DFT results

- trigonal CNVW (P3m1): r2SCAN volume per atom 10 A^3/atom
- zinc-blende InP (F-43m), -1% uniaxial strain along [111]: PBEsol volume per atom 25 A^3/atom [experimental value: unstrained InP (F-43m): volume = 25.03 Å³/atom (diffraction)]
- tetragonal Pb₂SeTe (P4/mmm): LDA volume per atom 31 A^3/atom
- tetragonal In₂NP (P4̄m2): PBEsol volume per atom 20 A^3/atom
- fluorite calcium fluoride, +0.5% uniaxial strain along [001]: PET-MAD-S 1.6 (machine-learned potential) volume per atom 14 A^3/atom [experimental value: unstrained CaF2 (Fm-3m): volume = 13.59 Å³/atom (diffraction)]
- B2 CuSc (Pm-3m): PBEsol volume per atom 16 A^3/atom [experimental value: volume = 17.26 Å³/atom (diffraction)]
- hexagonal copper(II) sulfide (CuS) (P6₃/mmc): PBE volume per atom 15 A^3/atom [experimental value: CuS (Cmcm): volume = 16.71 Å³/atom (8 K, diffraction)]
- TiNiSi (F-43m), at 10 GPa: PBEsol volume per atom 13 A^3/atom [experimental value: TiNiSi (Pnma) at ambient pressure: volume = 13.19 Å³/atom (diffraction)]
- cubic lithium sulfide, -3% uniaxial strain along [111]: PBEsol (remark: doubtful) volume per atom 15 A^3/atom [experimental value: unstrained Li2S (Fm-3m): volume = 15.62 Å³/atom (diffraction)]
- VFeSb (F-43m): PBEsol volume per atom 16 A^3/atom
- Li2O (Fm-3m), -1% biaxial strain in the (001) plane: PBEsol volume per atom 8 A^3/atom [experimental value: unstrained Li2O (Fm-3m): volume = 8.18 Å³/atom (diffraction)]
- B1 calcium sulfide, +1.2% uniaxial strain along [001]: PET-OMAD-S (machine-learned potential) volume per atom 23 A^3/atom [experimental value: unstrained CaS (Fm-3m): volume = 23.03 Å³/atom (diffraction)]
- ScNi2Si2 (I4/mmm): PET-OMAD-S (machine-learned potential) volume per atom 14 A^3/atom
- cubic Ag₄CdMg₃ (Im3̄m): PBE volume per atom 19 A^3/atom
- TaZr2NbN4 (P-6m2): PET-MAD-S 1.6 (machine-learned potential) volume per atom 11 A^3/atom
- tetragonal GeSi₂Sn (P4̄m2), -1% biaxial strain in the (001) plane: PBEsol volume per atom 24 A^3/atom
- tetragonal Ag₄Sc (I4/m): LDA volume per atom 17 A^3/atom [experimental value: volume = 17.58 Å³/atom (diffraction)]
- NiOs3Al4 (Im-3m): rSCAN volume per atom 13 A^3/atom
- tetragonal BInN₂ (P4̄m2), +1% biaxial strain in the (110) plane: PBEsol volume per atom 10 A^3/atom
- trigonal CN₂Nb₂W (P3m1): PET-MAD-S 1.6 (machine-learned potential) volume per atom 11 A^3/atom
- cubic AlCuTi (F4̄3m): r2SCAN volume per atom 16 A^3/atom
- BaAlSiH (P3m1): LDA volume per atom 20 A^3/atom
- tetragonal CdMgS₂ (P4̄m2), +1% biaxial strain in the (001) plane: PET-OMAD-S (machine-learned potential) volume per atom 24 A^3/atom
- CsCl-type InRh (Pm3̄m): LDA volume per atom 16 A^3/atom [experimental value: volume = 16.32 Å³/atom (diffraction)]
- rocksalt barium sulfide (Fm3̄m), -1.5% biaxial strain in the (111) plane: revPBE volume per atom 34 A^3/atom [experimental value: unstrained BaS (Fm-3m): volume = 32.58 Å³/atom (diffraction)]
- rhombohedral InNaSe₂ (R3̄m), -3.6% biaxial strain in the (0001) plane: SevenNet-l3i5 (machine-learned potential) volume per atom 24 A^3/atom [experimental value: unstrained InNaSe2 (R-3m): volume = 23.79 Å³/atom (diffraction)]
- bcc niobium, at 10 GPa: GFN1-xTB (tight binding) volume per atom 18 A^3/atom [experimental value: Nb (Im-3m) at ambient pressure: volume = 17.98 Å³/atom (diffraction)]
- diamond (carbon), +1.6% uniaxial strain along [001]: PBE volume per atom 6 A^3/atom [experimental value: unstrained C (Fd-3m): volume = 5.67 Å³/atom (323 K, diffraction)]
- tetragonal Pb₂Se₃Sn (I4/mmm): MACE-MPA-0 (machine-learned potential) volume per atom 29 A^3/atom
- AuCu3-type YIn3 (Pm-3m), at 4 GPa: PBEsol volume per atom 23 A^3/atom [experimental value: YIn3 (Pm-3m) at ambient pressure: volume = 24.33 Å³/atom (diffraction)]
- zinc-blende CdSe (F-43m), -0.5% biaxial strain in the (001) plane: PBEsol volume per atom 28 A^3/atom [experimental value: unstrained CdSe (P63mc): volume = 28.05 Å³/atom (diffraction)]
- trigonal AlInSb₂ (P3m1): PBEsol volume per atom 32 A^3/atom